{"compound": "rhombohedral Co₃AsO₆", "space_group": "R3, No. 146", "method": "r2SCAN+U", "calculated least direct gap [eV]": 2.72}
{"compound": "monoclinic La₂LuAlO₆", "space_group": "C2/m, No. 12", "method": "HSE06 hybrid DFT", "calculated least direct gap [eV]": 5.57, "density [g/cm³]": 7.51}
{"compound": "Hf7O8N4", "space_group": "P-1", "method": "DFT (PBE)", "calculated least direct gap [eV]": 3.22}
{"compound": "rhombohedral CaZn(CO₃)₂", "space_group": "R32, No. 155", "method": "HSE06 hybrid DFT", "calculated least direct gap [eV]": 6.36, "density [g/cm³]": 3.39, "experiment": "CaZn(CO3)2 (minrecordite, R-3): density = 3.445 g/cm³ (calculated from measured cell, X-ray density)"}
{"compound": "tetragonal RbTlRe₂O₈", "space_group": "I4̄, No. 82", "method": "r2SCANh", "calculated least direct gap [eV]": 4.84, "calculated band gap with spin-orbit coupling [eV]": 4.50, "density [g/cm³]": 5.92, "energy above competing phases [meV/atom]": 0}
{"compound": "monoclinic K₂Fe₃O₂F₇", "space_group": "C2, No. 5", "method": "r2SCAN+U", "calculated least direct gap [eV]": 2.97}
{"compound": "KPbVO4", "space_group": "Pnma", "method": "r2SCAN meta-GGA", "calculated least direct gap [eV]": 3.61}
{"compound": "Cs2ZnSnS4", "space_group": "C2", "method": "HSE06 hybrid DFT", "calculated least direct gap [eV]": 3.66}
{"compound": "RbAlSiO4", "space_group": "Pna21", "method": "PBE0", "calculated least direct gap [eV]": 6.92, "density [g/cm³]": 3.12, "energy above competing phases [meV/atom]": -48, "experiment": "density = 3.14 g/cm³"}
{"compound": "triclinic Mn₄O₅(OH)₃", "space_group": "P1, No. 1", "method": "r2SCAN+U", "calculated least direct gap [eV]": 1.14}
{"compound": "monoclinic La₂LuGaO₆", "space_group": "P2₁/c, No. 14", "method": "DFT (PBE)", "calculated least direct gap [eV]": 4.27}
{"compound": "triclinic NaLi₅B₂N₄", "space_group": "P1̄, No. 2", "method": "r2SCAN meta-GGA", "calculated least direct gap [eV]": 3.74}
{"compound": "orthorhombic K₂CuBr₂Cl₂", "space_group": "Cmmm, No. 65", "method": "r2SCAN+rVV10", "calculated least direct gap [eV]": 1.14}
{"compound": "tetragonal RbHfF₅", "space_group": "P4/mmm, No. 123", "method": "HSE06 hybrid DFT", "calculated least direct gap [eV]": 8.54}
{"compound": "tetragonal Zn₂AlAsN₄", "space_group": "I4̄, No. 82", "method": "r2SCANh", "calculated least direct gap [eV]": 3.51, "density [g/cm³]": 5.42}
{"compound": "orthorhombic TlSrI₃", "space_group": "Cmcm, No. 63", "method": "DFT (PBE)", "calculated least direct gap [eV]": 3.53}
{"compound": "Nd2O2(SO4)", "space_group": "C2/c", "method": "r2SCAN+rVV10", "remark": "4f levels left out", "calculated least direct gap [eV]": 5.94}
{"compound": "rhombohedral Sr₃WO₆", "space_group": "R3̄, No. 148", "method": "r2SCAN meta-GGA", "calculated least direct gap [eV]": 3.69}
{"compound": "trigonal Ba₂AuH₃", "space_group": "P3̄m1, No. 164", "method": "HSE06 hybrid DFT", "calculated least direct gap [eV]": 2.88, "density [g/cm³]": 5.94, "energy above competing phases [meV/atom]": 76}
{"compound": "orthorhombic Rb₂GaAlH₄", "space_group": "Pmma, No. 51", "method": "HSE06 hybrid DFT", "calculated least direct gap [eV]": 1.41}
{"compound": "orthorhombic Rb₂Li₂PtSe₃", "space_group": "Immm, No. 71", "method": "HSE06 hybrid DFT", "calculated least direct gap [eV]": 2.29}
{"compound": "RbNa5P2", "space_group": "Immm", "method": "LAK", "calculated least direct gap [eV]": 0.56}
{"compound": "LiYF4", "space_group": "I41/a", "method": "PBE0", "calculated least direct gap [eV]": 11.06, "density [g/cm³]": 3.97, "energy above competing phases [meV/atom]": -30, "experiment": "band gap = 10.0 eV (scheelite), density = 3.95 g/cm³ (scheelite, single crystal)"}
{"compound": "tetragonal BaZnO₂", "space_group": "I4̄2d, No. 122", "method": "HSE06 hybrid DFT", "calculated least direct gap [eV]": 3.93}
{"compound": "tetragonal LiAcZrO₄", "space_group": "P4/nmm, No. 129", "method": "HSE06 hybrid DFT", "calculated least direct gap [eV]": 4.95}
{"compound": "vacancy-ordered double perovskite Cs₂PtBr₆", "space_group": "Fm3̄m, No. 225", "method": "HSEsol", "calculated least direct gap [eV]": 2.45, "calculated band gap with spin-orbit coupling [eV]": 2.37, "density [g/cm³]": 5.16, "energy above competing phases [meV/atom]": -132, "experiment": "optical gap = 1.88 eV (powder)"}
{"compound": "orthorhombic LaTaON₂", "space_group": "Ima2, No. 46", "method": "HSE06 hybrid DFT", "calculated least direct gap [eV]": 2.46, "experiment": "LaTaON2 (alloy, Imma): band gap = 2.0 eV (optical measurement)"}
{"compound": "tetragonal Cu₃BrCl₂", "space_group": "P4₂/mmc, No. 131", "method": "HSE06 hybrid DFT", "calculated least direct gap [eV]": 2.54}
{"compound": "Li4CrN3", "space_group": "Cmce", "method": "HSE06 hybrid DFT", "calculated least direct gap [eV]": 2.01}
{"compound": "orthorhombic CsAuS", "space_group": "Pnma, No. 62", "method": "HSEsol", "calculated least direct gap [eV]": 2.83, "density [g/cm³]": 5.25}
{"compound": "orthorhombic Mg₂PtO₄", "space_group": "Imma, No. 74", "method": "HSE06 hybrid DFT", "calculated least direct gap [eV]": 2.90}
{"compound": "Li3Ni3TiO8", "space_group": "C2/m", "method": "r2SCAN+U", "calculated least direct gap [eV]": 0.57}